{"compound": "half-Heusler YAuSn", "system": "(110) surface, d_slab = 9.4 Å", "method": "SCAN", "WF [eV]": 3.90}
{"compound": "L11 NiCu", "space_group": "R-3m", "system": "(10-10) surface, d_slab = 5.0 Å", "method": "PW91", "remark": "doubtful", "WF [eV]": 4.64}
{"compound": "PtNiSi2", "space_group": "Pmn2_1", "method": "GGA-PBE", "ΔH_f [eV atom⁻¹]": -0.54}
{"compound": "Sb2SeTe2", "space_group": "R3m", "method": "DFT-LDA", "volume [Å^3/atom]": 29.2, "experiment": "Sb2SeTe2 (R-3m): volume 30.32 Å³/atom (302 K, diffraction)"}
{"compound": "La3Sc", "space_group": "Imm2", "system": "(100) surface, 9.0 Å film", "method": "optB88-vdW", "D(E) averaged from about 0.2 eV below to about 0.2 eV above E_F [states/eV per atom]": 1.663}
{"compound": "Al6AsP3Sb2", "space_group": "C2", "method": "PET-OMat-S (machine-learned potential)", "ΔH_f [eV atom⁻¹]": -0.39}
{"compound": "ZrCr2N3", "space_group": "Fmmm", "system": "neutral C interstitial, 24-atom cell, from the pure elements", "method": "WC", "remark": "doubtful: it includes the strain energy of another functional's geometry", "energy of formation [eV]": 3.58}
{"compound": "SiGe7", "space_group": "P-43m", "method": "r²SCAN", "incompressibility [GPa]": 75}
{"compound": "NaLaO2", "system": "(110)-cut slab, thickness ≈ 8 Å, Dy substituted for the outermost La", "method": "GGA-PBE", "ionization energy [eV]": 2.87}
{"compound": "cubic SrTiO3", "method": "GGA-PBEsol", "calculated widest gap in the density of states around E_F [eV]": 1.851, "calculated ε(lowest unoccupied) − ε(highest occupied) [eV]": 1.851, "experiment": "band gap 3.18 eV (cubic perovskite)"}
{"compound": "Cr", "system": "(001) film, about 10 Å thick, with Fe for the outermost Cr", "method": "GGA-PBEsol", "remark": "doubtful", "D(E) averaged from about 0.2 eV below to about 0.2 eV above E_F [states/eV per atom]": 1.029, "spin polarization near the Fermi level [%]": -20.27, "maximum spin magnetic moment on a single atom [μ_B]": 1.931}
{"compound": "NbO2", "system": "nanosheet", "method": "HSE", "remark": "doubtful: this k-mesh is coarse for a metal", "WF [eV]": 7.34}
{"compound": "HfZrN2", "space_group": "R-3m", "system": "lead at the zirconium position (Pb_Zr), 1/7 substitution", "method": "GGA-PBE", "D(E) averaged from about 0.4 eV below to about 0.4 eV above E_F [states/eV per atom]": 0.276}
{"compound": "InGaSb2", "space_group": "Cm", "system": "(010) surface, 8.6 Å film", "method": "GGA-PBEsol", "average nearest-neighbour interatomic distance [angstrom]": 2.783, "slab thickness between the outermost nuclei [angstrom]": 6.407, "minimum distance between any two atoms [angstrom]": 2.680}
{"compound": "GaAl4As5", "space_group": "Cm", "system": "(010) surface, d_slab = 6.0 Å", "method": "GGA-PBEsol", "E_vac − E_CBM [eV]": 5.10}
{"compound": "HfTaSe4", "system": "Cl substituting for Se (next to 1 Hf and 2 Ta) in a sheet, 4.17% Cl", "method": "GGA-PBEsol", "WF [eV]": 5.12}
{"compound": "InAl2As3", "space_group": "P3m1", "system": "(11-20) surface, d_slab = 4.1 Å", "method": "HSE06@PBE", "ionization energy [eV]": 5.90}
{"compound": "SnSi2Ge3N8", "space_group": "Pm", "method": "PET-OMat-S (machine-learned potential)", "incompressibility [GPa]": 157}
{"compound": "wolframite-type InNbO4", "system": "(001) surface, d_slab = 5.2 Å", "method": "GGA-PBE", "surface energy γ [J/m²]": 0.96}
{"compound": "MnO", "space_group": "R-3m", "system": "chlorine at the oxygen position (Cl_O), 1/14 substitution", "method": "GGA-PBEsol", "remark": "doubtful", "total spin moment per cell [μ_B]": 0.004, "maximum spin magnetic moment on a single atom [μ_B]": 3.789}
{"compound": "PAsO4", "system": "nanosheet", "method": "revPBE+D3(BJ)", "E_vac − E_CBM [eV]": 4.08}
{"compound": "Sn3SiS8", "system": "neutral missing sulfur atom (v_S) (site 3 of 3) in a sheet, simulation box of 24 atoms", "method": "GGA-PBEsol", "remark": "doubtful", "E_vac − E_CBM [eV]": 5.28}
{"compound": "Ti2N", "space_group": "R-3m", "system": "(11-20) surface, 7.5 Å film", "method": "GGA-PBE", "WF [eV]": 3.12}
{"compound": "Zn6S2Se3Te", "space_group": "P3m1", "system": "antimony at the selenium position (Sb_Se) (site 1 of 3), 1/9 substitution", "method": "r²SCAN", "a-axis length [angstrom]": 3.996, "cell length c [angstrom]": 19.83, "average nearest-neighbor distance at the 4-coordinate dopant site [angstrom]": 2.553, "relative change in volume per atom [%]": 1.203}
{"compound": "chalcopyrite CuGaSe2", "system": "(110) surface, d_slab = 17.7 Å", "method": "HSE", "ionization energy [eV]": 5.74}
{"compound": "Ti3Nb2CN4", "space_group": "Cm", "system": "tungsten at the niobium position (W_Nb) (next to 2 C and 4 N), 1/6 substitution", "method": "r²SCAN", "a-axis length [angstrom]": 10.12, "b lattice parameter [angstrom]": 3.052, "cell length c [angstrom]": 7.517, "average nearest-neighbor distance at the 6-coordinate dopant site [angstrom]": 2.178, "relative change in volume per atom [%]": -0.570}
{"compound": "CdZn5", "space_group": "P-6m2", "system": "neutral Cd vacancy, 24-atom cell, Cd-rich", "method": "DFT-LDA", "remark": "doubtful: it includes the strain energy of another functional's geometry", "energy of formation [eV]": 0.78}
{"compound": "Si2AsP", "system": "nanosheet", "method": "r²SCAN", "remark": "doubtful: it includes the strain energy of another functional's geometry", "ΔH_f [eV atom⁻¹]": -0.13}
{"compound": "tetragonal MoO2", "system": "(100) surface, d_slab = 7.0 Å", "method": "optB88-vdW", "WF [eV]": 4.90, "experiment": "MoO2 (P21/c): work function 5.9 eV (photoemission spectroscopy)"}
{"compound": "WMoSi4", "space_group": "P4/mmm", "system": "neutral antisite silicon on the molybdenum sublattice (Si_Mo), simulation box of 24 atoms", "method": "r²SCAN", "D(E) averaged from about 0.4 eV below to about 0.4 eV above E_F [states/eV per atom]": 0.245}
{"compound": "zinc-blende HgSe", "space_group": "F-43m", "system": "(110) surface, 10.9 Å film", "method": "WC", "remark": "doubtful: it includes the strain energy of another functional's geometry", "surface energy γ [J/m²]": 0.27}
{"compound": "CuO", "space_group": "P4_2/mmc", "system": "(101) surface, d_slab = 10.2 Å", "method": "revPBE+D3(BJ)", "D(E) averaged from about 0.2 eV below to about 0.2 eV above E_F [states/eV per atom]": 0.584}